DFT results

Sn11ZnBa4O16 (space group Pm)
functional: r²SCANh
calculated band gap with spin-orbit coupling: 2.48 eV
density: 5.77 g/cm³
energy above competing phases: 87 meV/atom

Hg2BiI (space group P-4m2), no spin
functional: r²SCAN+rVV10
volume: 39.4 Å³ per atom

Zn7CaBa8As8F8 (space group I-4m2)
functional: DFT (r2SCAN)
Debye mean of the sound speeds: 2.51 km/s
highest sound speed in any direction: 4.31 km/s
lowest sound speed in any direction: 1.92 km/s
acoustic impedance of a polycrystal: 22.2 MRayl
least lattice thermal conductivity at 300 K by Cahill's model: 0.57 W/(m K)

lanarkite-type MoPb2O5
functional: hybrid DFT (HSE06)
calculated band gap: 3.78 eV
experiment: band gap 4.25 eV (single crystal, optical absorption edge)